When Sc2Hf2Co3 (R-3m, rhombohedral) is calculated with OFR2 (remark: doubtful: it includes the strain energy of another functional's geometry), the energy of formation is -0.29 eV per atom.
We ran PBEsol on Ca3Ir4Sn4 (I-43m, cubic) (remark: without LO-TO splitting) and found that its top optical phonon is 267 cm⁻¹.
When Nb4Co3 (P6/mmm, hexagonal) is calculated with PBEsol, the elastic constant C33 is 437.6 GPa, the elastic constant C44 is 81.47 GPa, the highest zone-centre vibration of the computed cell is 366.7 cm⁻¹, the Poisson's ratio (Hill average) is 0.283, the longitudinal speed of sound in a polycrystal is 6.423 km/s and the transverse speed of sound in a polycrystal is 3.534 km/s.
We ran r²SCAN on La4Cs4SeS3Te4 (R3m, rhombohedral) and found that its volume is 38.5 Å³ per atom.
When ordered Sn0.5Si0.5C3 (I-4, tetragonal) is calculated with PET-OMat-S (machine-learned potential), the elastic constant C44 is 231.3 GPa, the highest zone-centre vibration of the computed cell is 975.6 cm⁻¹, the Poisson's ratio (Hill average) is 0.198, the Vickers hardness (empirical estimate) is 27.86 GPa, the longitudinal speed of sound in a polycrystal is 9.822 km/s and the transverse speed of sound in a polycrystal is 6.029 km/s.
When the (0001) surface of Co4Ni3 (P63/m) (9.9 Å film) is calculated with r²SCAN, the surface energy is 2.25 J/m².
When BaAg5Zn2(010) surface (Immm, orthorhombic) (film thickness 7.6 Å) is calculated with PET-OMat-S (machine-learned potential), the surface energy is 0.63 J/m².
We ran r²SCAN on MgY2S3(001) surface (I4/mmm, tetragonal) (film thickness 8.2 Å) and found that its surface energy is 1.00 J/m².
We ran HSE06 on Ba2Pt3Zn6 (P-62m, hexagonal) and found that its density of states within about 0.4 eV of the Fermi level is 0.332 states/eV per atom.
When a substitutional chromium impurity at the nickel site in beta-NiAl (12.5% Cr doping) is calculated with OFR2, the density of states within about 0.4 eV of the Fermi level is 0.429 states/eV per atom, the spin polarisation near the Fermi level is -9.68 %, the net spin moment of the cell is 1.102 μB and the largest spin moment on one atom is 1.180 μB.
When IrRh8 (I4/mmm) is calculated with HSE06, the theoretical band gap is 0.00 eV.
When Mo3Sb (Pm-3n, cubic) is calculated with PBEsol, the density of states within about 0.4 eV of the Fermi level is 0.699 states/eV per atom, the shear modulus (Hill average) is 103.2 GPa, the Young's modulus (Hill average) is 270.6 GPa, the elastic constant C11 is 414.2 GPa, the elastic constant C12 is 150.5 GPa and the elastic constant C44 is 87.56 GPa.
We ran PBEsol on a substitutional cadmium impurity at the gold site in Be12Au (I4/mmm, tetragonal) (1/4 substitution) and found that its density of states within about 0.4 eV of the Fermi level is 0.251 states/eV per atom.
We ran RS-DDH on ScGaAlInN4 (Pm) and found that its theoretical band gap is 3.11 eV.
When CsRb3Sr4Sb4 (I4mm, tetragonal) is calculated with PBEsol (remark: doubtful), the mean electronic relative permittivity is 6.283 and the long-wavelength refractive index (mean over directions) is 2.506.
When a neutral oxygen vacancy defect (site 3 of 3) in layered perovskite K2SrTa2O7 (calculated in a cell of 24 atoms) is calculated with M06-SX, the theoretical widest gap near the Fermi level is 2.952 eV, the theoretical gap between filled and empty levels is 0.333 eV, the net spin moment of the cell is 0.001 μB and the largest spin moment on one atom is 0.003 μB. Experiment gives undoped K2SrTa2O7 (I4/mmm) a band gap of 3.8 eV (powder, diffuse reflectance).